Benchmark for SbO(AsO4) (P212121)

### Volume
| source | value | notes |
|---|---|---|
| experiment | 14.04 Å³/atom | diffraction |
| r²SCAN+D4 | 14.05 Å³/atom | calculated |
| r²SCAN+rVV10 | 14 Å³/atom | calculated |
| r2SCAN | 14.24 Å³/atom | calculated |
| HSEsol | 14.01 Å³/atom | calculated |
| HSE06 | 14.36 Å³/atom | calculated |